First-principles data

## Yb₆Ni₃Al₇O₂₄ [I4̄3d, #220]
r2SCAN+U results
remark: the magnetic order is undecided
maximum on-site magnetic moment: 1.90 μB
μ_0M_s: 0.00 T
energetic preference for ferromagnetism over the lowest-lying alternative ordering: -14 meV per magnetic atom

## AgCN (silver cyanide) [R3m, #160]
DFT-r2SCAN results
remark: without LO-TO splitting
highest optical phonon frequency at Γ: 2218 cm⁻¹
lab value: highest zone-centre phonon 2164 cm⁻¹ (powder, infrared spectroscopy)